| Formula | Symmetry | Case | Theory | Remark | Result | observed |
|---|---|---|---|---|---|---|
| Co1 Mn1 Sn1 Ti1 | F-43m | - | PBEsol | - | elastic constant C44 107.4 GPa; Poisson's ratio (Voigt–Reuss–Hill average) 0.275; longitudinal sound velocity vl (polycrystalline) 6.245 km/s; transverse wave speed cT in a polycrystalline solid 3.478 km/s; Debye temperature ΘD from the average sound velocity 485.0 K | - |
| Ba1 S6 W2 | C2/m | - | PBEsol | - | transverse wave speed cT in a polycrystalline solid 1.865 km/s; Debye temperature ΘD from the average sound velocity 215.0 K | - |
| Pb5 Sr1 Te6 | C2/m | at 1.5 GPa | PBEsol | - | mean atomic volume 32.9 Å³ per atom | - |
| Cl4 S1 W1 | P-1 | - | rVV10 | - | mean atomic volume 25.6 Å³ per atom | volume = 26.27 Å³/atom (diffraction) |
| Pb5 Se3 Te2 | Immm | at 2 GPa | HSE06 | - | calculated electronic band gap 0.62 eV | - |
| Hg2 Sn1 Te4 Zn1 | P3m1 | - | PBEsol | - | formation energy -0.13 eV/atom | - |
| Br3 F1 Na4 | Pm-3m | - | SCAN+rVV10 | doubtful: the cell and its end members may not have kept one structure | mixing energy relative to NaF and NaBr in the Fm-3m structure 148.6 meV atom⁻¹ | - |
| B1 Cl1 Mg2 N2 | C2/c | - | PBEsol | without LO-TO splitting | top zone-centre optical mode 1739 cm^-1 | - |
| Ba1 Hf1 O8 P2 | P-3m1 | - | r2SCAN | - | mean atomic volume 15.0 Å³ per atom | - |
| Cl2 O4 Sr1 | Ccce | - | r2SCAN+D3(BJ) | - | softest optical mode frequency at q = 0 (negative if unstable) 94.17 cm^-1 | - |
| Ge1 Hf1 La1 | P4/nmm | - | PBEsol | - | ħω_p (directional average) 2.840 eV; Drude plasma frequency for light polarized in the basal plane 2.923 eV; Drude plasma energy ħω_p along the c axis 2.667 eV; product of resistivity and electron mean free path, averaged over directions 16.27 10⁻¹⁶ Ω m²; product of resistivity and electron mean free path in the ab plane 15.29 10⁻¹⁶ Ω m² | - |
| H1 Nb1 Te2 | R3m | - | HSE06+D3(BJ) | - | formation energy -0.61 eV/atom | - |
| As1 S1 Sn2 | R-3m | - | PBEsol | - | DOS near EF (about ±0.2 eV) 0.525 states/eV per atom | - |
| Al1 Co4 Nb1 | F-43m | - | r2SCAN | doubtful | formation energy -0.17 eV/atom | - |
| FeB-type TiSi | Pnma | - | r2SCAN+D3(BJ)-ATM | - | mean atomic volume 14.6 Å³ per atom | - |
| PtNi3 | R-3m | - | HSE12s | doubtful: the cell isn't fully relaxed | DOS near EF (about ±0.2 eV) 0.240 states/eV per atom; electron spin polarization in an energy window around EF 4.20 %; maximum local spin moment 1.265 Bohr magnetons | - |
| cubic V3Si | - | - | HSE06 | without LO-TO splitting | top zone-centre optical mode 348 cm^-1 | - |
| F1 La1 Te1 | P4/nmm | - | HSE06 | - | calculated electronic band gap 1.32 eV | - |
| BaSn2S3 | P-3m1 | - | SCAN | doubtful: it includes the strain energy of another functional's geometry | formation energy -1.01 eV/atom | - |
| CdInPSe | R3m | - | HSE06 | - | calculated electronic band gap 1.33 eV | - |
| zinc-blende AlP | - | -1.6% biaxial strain in the (111) plane | SevenNet-l3i5 (machine-learned potential) | - | mean atomic volume 20.3 Å³ per atom | - |
| Ba1 Ca1 F4 | I4_1/amd | - | HSE06 | - | calculated min. direct gap 8.930 eV | - |
| Ti3W3Au2 | R32 | - | PET-MAD-S 1.6 (machine-learned potential) | - | modulus of rigidity (Hill average) 91.35 GPa; isotropic Young's modulus in the Voigt–Reuss–Hill (VRH) scheme 237.2 GPa; elastic constant C11 332.1 GPa; elastic constant C12 153.0 GPa; elastic constant C13 133.2 GPa; elastic constant C33 274.9 GPa | - |
| Cd4 Hg1 Se2 Te3 | R3m | - | vdW-DF | - | mean atomic volume 34.9 Å³ per atom | - |